Computed values

compound; space group; case; experiment; method; remark; result
monoclinic Sb2RuFeO6; Cm, #8; -; -; PBEsol; -; cell volume per atom 12.9 Å³ per atom
hexagonal Mn3SnGe2; P6/mmm, #191; -; -; HSE06; -; net spin moment 1.40 μB per atom
tetragonal RuPtNi3Al5; P4mm, #99; -; -; MS1; -; formation energy -0.80 eV atom⁻¹
trigonal RbCrS2O8; P-3, #147; -; -; HSE06; -; formation energy -1.88 eV atom⁻¹
Nb3CrAl2C2; P3m1; -; -; RPA@r2SCAN; doubtful: it includes the strain energy of another functional's geometry; formation energy -0.47 eV atom⁻¹
VOF; P41212; -; -; OFR2; -; "N(E) within ~0.4 eV of E_F 0.528 states/eV per atom; near-E_F spin polarization 100 %; largest atomic spin magnetic moment 1.916 μ_B"
triclinic Li2HgGeS3Se; P1, #1; P1 order with 67% unlike pairs; -; r2SCAN; -; total-energy difference E − E(ordered Cm) 3.832 meV atom⁻¹
C28H26Ge2; P-1; -; -; rVV10; -; calculated lowest direct bandgap 0.839 eV
monoclinic Ta2Se3; P21/m, #11; +1.5% biaxial strain in the (001) plane; -; HISS; -; calculated E_g 0.00 eV
CuAl3P2S2; P-4m2; -; -; r2SCAN; -; cell volume per atom 19.4 Å³ per atom
orthorhombic Cs2Rb2NiPdSe4; Pmm2, #25; -; -; PBEsol; -; formation energy -0.84 eV atom⁻¹
monoclinic C28H18N2O2; P21/c, #14; at 1.5 GPa; C28H18N2O2 (P21/c) at ambient pressure: volume = 9.75 Å³/atom (296 K, diffraction); rVV10; -; cell volume per atom 8.6 Å³ per atom
monoclinic Nb4Pd4Si3Ge; Pm, #6; -3.6% uniaxial strain along [010]; -; r2SCAN; -; "d_max from Pd to its first coordination shell 3.212 Å; average transverse strain 1.560 %"
Mg2CdSn3O6; Cm; +6.75% shear strain between [100] and [010]; -; HSE06+D3; -; average electron effective mass 0.29 mₑ
YTiNO2; I212121; -; -; MN15-L; -; calculated lowest direct bandgap 2.330 eV
triclinic C16H48Ge4In2P2; P-1, #2; -; -; r2SCAN+rVV10; -; formation energy -0.16 eV atom⁻¹
Sr3NiN2O; P4/mmm; -0.75% biaxial strain in the (001) plane; -; r2SCAN; -; net spin moment 0.00 μB per atom
cubic In4Sn4SbP3; P-43m, #215; -; -; AM05; doubtful; N(E) within ~0.4 eV of E_F 0.376 states/eV per atom
rhombohedral BaBi2HfO6; R3, #146; +1.5% shear strain between [0001] and [1-100]; -; PBEsol; -; "ΔE vs. the undeformed cell 0.288 meV atom⁻¹; σ_shear 0.393 GPa"
tetragonal Ni7Ga; I4/mmm, #139; on the lattice of Fe7Ga; -; HSEsol; -; "N(E) within ~0.2 eV of E_F 0.316 states/eV per atom; near-E_F spin polarization -22.57 %; largest atomic spin magnetic moment 0.949 μ_B"
monoclinic C2H9N4Te4P; Cc, #9; at 2.5 GPa; -; PET-OMat-S+D3(BJ) (machine-learned potential); without LO-TO splitting; highest phonon wavenumber at q = 0 (without LO–TO splitting) 3395 cm⁻¹
monoclinic C2H8N6NiS2; P21/c, #14; at 2 GPa; -; r2SCAN+rVV10; doubtful; hole eff. mass (directional harmonic avg.) 4.185 mₑ
tetragonal Ti2WGa2; P4/mbm, #127; -; -; r2SCAN; -; calculated E_g 0.00 eV
trigonal LaLuAl2O6; P-3m1, #164; -; -; PBEsol; -; average electron effective mass 0.38 mₑ